Calculated properties

GGA-PBE run on SnGe (P-3m1), (10-10) surface, 3.8 Å film, hydrogen-capped finished: ionization energy = 4.6 eV
rev-vdW-DF2 run on Bi₄Sb₂S₉, sheet finished: ionization energy = 6.2 eV
r²SCAN run on (110)-oriented ordered Sc₀.₈In₀.₂N surface (I4/mmm), 6.8 Å thick finished: ionization energy = 3.9 eV
PBE0@PBE run on 2H-tungsten ditelluride (P6₃/mmc), sheet, 2 monolayers finished: ionization energy = 5.2 eV
WC run on (001)-oriented baddeleyite-type titanium dioxide surface (P2₁/c), 5.0 Å thick finished: ionization energy = 7.4 eV; vs lab value: TiO2 (P42/mnm): ionisation energy 7.36 eV (single crystal, (001) face, photoelectron spectroscopy)
SCAN run on Ag₂O (silver(I) oxide), (111) film, thickness: approx. 8 Å finished: ionization energy = 5.2 eV
HSE run on (112̄0)-oriented B₂AsSb surface (R3m), 7.1 Å thick finished: ionization energy = 5.4 eV
HSE06@PBE run on (112̄0)-oriented ZnCd₂STe₂ surface (P3m1), 6.5 Å thick finished: ionization energy = 5.9 eV
SCAN run on ordered In₀.₅Ga₀.₅Se (R3m), sheet, 1 layer thick (remark: doubtful) finished: ionization energy = 6.1 eV
MS2 run on (110)-oriented zinc-blende gallium phosphide surface (F4̄3m), 5.8 Å thick finished: ionization energy = 5.6 eV; vs lab value: ionisation energy 6.01 eV ((110) face)
PBE+D3(BJ) run on ZrHf₂S₆ (C2/m), sheet, 2 monolayers finished: ionization energy = 6.3 eV
r²SCAN+D3(BJ) run on CdCl2 (R-3m), sheet, 2 layers finished: ionization energy = 8.4 eV